Experiment gives Al0.5In0.5N (alloy, wurtzite, P63mc) an optical gap of 2.56 eV (film, sputtered on sapphire, degenerate n-type 10^20-10^21 cm-3, Burstein-Moss shifted). GW (G0W0 from PBEsol) gives InAlN₂ (#156) a calculated band gap E_g of 1.95 eV.

In experiments on unstrained ZnO (P63mc), the band gap is 3.4 eV (0 K). GW (G0W0 from PBE) predicts that wurtzite ZnO (P63mc) (-2% uniaxial strain along [0001]) has a calculated band gap E_g of 1.90 eV.

PBE0@PBE gives BeCdSSe (#156) ((0001) biaxial strain, ε_∥ = -2.25%, ε_⊥ = 0) a calculated band gap E_g of 2.53 eV.

In experiments on RuP2 (Pnnm), the optical gap is 0.8 eV (single crystal, 298 K, contains 0.85 wt% Sn from flux, optical absorption edge). GW (G0W0 from LDA) gives marcasite-type RuP₂ (remark: doubtful: the step to a band edge, which was taken from another method's bands, may not hold here) a calculated band gap E_g of 0.64 eV.

As measured, Si (P63/mmc) has a band gap of 1.2 eV (4-layer polytype, optical transmission). GW (G0W0 from LDA) predicts that hexagonal diamond Si (#194) has a calculated band gap E_g of 1.02 eV.

In the lab, MgSe (zincblende, F-43m) shows a band gap of 4.0 eV. revTPSS gives rock-salt MgSe (Fm-3m) a calculated band gap E_g of 2.07 eV.

HSE06@PBE predicts that Al₃BN₄ (#215) has a calculated band gap E_g of 4.67 eV.

Experiment gives unstrained Sn (I41/amd) a band gap of 0 eV (a metal, no gap). DFT (r2SCAN) predicts that β-Sn (#141) ((001) biaxial strain, ε_∥ = +4.5%, ε_⊥ = 0) has a calculated band gap E_g of 0.00 eV.

PW91 predicts that MoVC₂ (#164) has a calculated band gap E_g of 0.00 eV.

Experimentally, Al0.5In0.5P (alloy, F-43m) has a smallest direct gap of 2.69 eV (film, 5 K). mBJ gives InAlP2 (P3m1) (on the lattice of GaAlP2) a calculated band gap E_g of 2.05 eV.

When unstrained CdSe (zincblende, F-43m) is measured, the band gap is 1.7 eV (300 K). PBE0@PBE gives cubic CdSe (#216) (under biaxial strain of +2.4% in the (111) plane) a calculated band gap E_g of 1.83 eV.

DFT (PBEsol) gives Sn₄Sb₃As (#221) a calculated band gap E_g of 0.00 eV.

PW91 gives Ru₂Cu (#164) a calculated band gap E_g of 0.00 eV.

Experiment gives AlN (wurtzite, P63mc) at ambient pressure a band gap of 6.2 eV (298 K). GW (G0W0 from PBE) gives wurtzite AlN (#186) (at a pressure of 1.5 GPa) a calculated band gap E_g of 5.72 eV.

r²SCAN+SOC gives TaSbS₂ (#187) a calculated band gap E_g of 0.00 eV.

Experimentally, unstrained CdTe (F-43m) has a band gap of 1.49 eV (300 K). DFT-LDA predicts that zinc-blende CdTe (F-43m) (+1.5% biaxial strain in the (111) plane) has a calculated band gap E_g of 0.49 eV.